First-principles data

When the iron manganese telluride FeMn2Te4 in C2/m is calculated with PBEsol, the net magnetization is 1.1 Bohr magnetons per atom.

We ran PET-OMat-S (machine-learned potential) on Ti3NbC2N2 in R3m (-4.5% uniaxial strain along [11-20], other dimensions held) and found that its energy difference ΔE with respect to the unstrained lattice is 32.60 meV per atom and its uniaxial stress σ (positive in tension) is -23.86 GPa.

When the barium indium oxide BaIn2O4 in P2_1/m is calculated with TPSSh, the theoretical band gap E_g is 3.2 eV. Experimentally, BaIn2O4 (monoclinic, P21/c) has a band gap of 2.8 eV (powder, diffuse reflectance).

When intermetallic Fe5GaPb2 in I4/mmm is calculated with LDA, the density of states N(E) averaged over approximately E_F ± 0.2 eV is 0.891 states/eV per atom, the spin polarization ratio near the Fermi energy is -54.44 % and the highest spin magnetic moment among all atomic sites is 2.546 μ_B.

We ran PBEsol+D3 on the calcium mercury arsenide CaHgAs in C2/m and found that its theoretical band gap E_g is 0.2 eV.

When F in Fmmm (at 4 GPa) is calculated with SevenNet-l3i5+D3(BJ) (machine-learned potential), the volume per atom is 10 Å3/atom.

When the zirconium germanide ZrGe in Pnma is calculated with r²SCAN, the density of states N(E) averaged over approximately E_F ± 0.2 eV is 0.228 states/eV per atom.

When the barium titanium oxide BaTiO3 in P6_3/mmc is calculated with HSE06, the theoretical band gap E_g is 3.3 eV. In experiments on BaTiO3 (P4mm), the band gap is 3.3 eV (n-type).

When the lanthanum aluminum fluoride LaAlF6 in Fm-3m (+2% uniaxial strain along [110]) is calculated with r²SCAN, the theoretical band gap E_g is 7.2 eV.

We ran PBEsol on intermetallic Fe3Au5CoNi in Pm and found that its density of states N(E) averaged over approximately E_F ± 0.2 eV is 0.928 states/eV per atom, its spin polarization ratio near the Fermi energy is -72.55 % and its highest spin magnetic moment among all atomic sites is 2.889 μ_B.

We ran TM on CoNb2Si2 in C2/m (remark: doubtful: it includes the strain energy of another functional's geometry) and found that its formation energy is -0.8 eV/atom.

When V6RuCo in Pm-3 (+1% uniaxial strain along [001]) is calculated with r²SCAN, the volume per atom is 13 Å3/atom.

We ran r2SCAN+D3(BJ) on C26H10F4S4 in P21/c and found that its wavenumber of the lowest-lying optical phonon at the Brillouin zone centre (negative if imaginary) is 20.11 1/cm.

When the barium zinc germanide Ba2Zn2Ge in C2/c is calculated with r²SCAN (remark: doubtful), the density of states N(E) averaged over approximately E_F ± 0.2 eV is 0.637 states/eV per atom.

We ran MACE-MPA-0 (machine-learned potential) on the silver silicide Ag4Si3 in I4mm (remark: without LO-TO splitting) and found that its top zone-centre optical mode is 197 1/cm.

We ran PBEsol+SOC on Eu2H3I in P-3m1 and found that its highest spin magnetic moment among all atomic sites is 6.585 μ_B and its maximum absolute m_orb over all atomic sites is 0.116 μ_B.

When InAlPAs in P3m1 (-3% uniaxial strain along [1-100]) is calculated with GFN1-xTB (tight binding), the energy difference ΔE with respect to the unstrained lattice is 0.117 meV per atom and the uniaxial stress σ (positive in tension) is 0.163 GPa.

When C2H12Ga2N2 in P2_1/c (at 4 GPa) is calculated with r2SCAN+D3(BJ), the wavenumber of the lowest-lying optical phonon at the Brillouin zone centre (negative if imaginary) is 48.66 1/cm.

We ran PET-OMAD-S (machine-learned potential) on the hafnium tantalum silicide Hf3Ta3Si4 in Amm2 (-1% uniaxial strain along [100]) and found that its energy difference ΔE with respect to the unstrained lattice is 0.903 meV per atom and its uniaxial stress σ (positive in tension) is -1.773 GPa.

We ran r²SCAN on intermetallic InBi in P4/nmm (+4.5% biaxial strain in the (100) plane) (remark: doubtful) and found that its density of states N(E) averaged over approximately E_F ± 0.2 eV is 0.331 states/eV per atom, its mean magnitude of the group velocity on the Fermi surface is 5.130 10⁵ m/s and its energy difference ΔE with respect to the unstrained lattice is 13.63 meV per atom.

We ran r²SCAN on HgZn5Se2Te4 in P3m1 and found that its harmonic mean of the directional hole effective masses is 0.237 m_e.

When CeMnFeGe2 in I-4m2 is calculated with r2SCAN+SOC, the density of states N(E) averaged over approximately E_F ± 0.2 eV is 0.948 states/eV per atom, the highest spin magnetic moment among all atomic sites is 3.148 μ_B and the maximum absolute m_orb over all atomic sites is 0.093 μ_B.

We ran PBEsol on the cobalt niobium germanide Co2Nb3Ge4 in C2/m (on the lattice of Co2Hf3Ge4) and found that its mean NN distance is 2.440 angstrom and its average distance from the Nb site to the atoms in its nearest-neighbour shell is 2.867 angstrom.

We ran r2SCAN+D3(BJ) on HNiS2 in Pmn21 (on the lattice of HRhS2) and found that its mean NN distance is 1.824 angstrom and its average distance from the Ni site to its 6 nearest neighbors is 2.319 angstrom.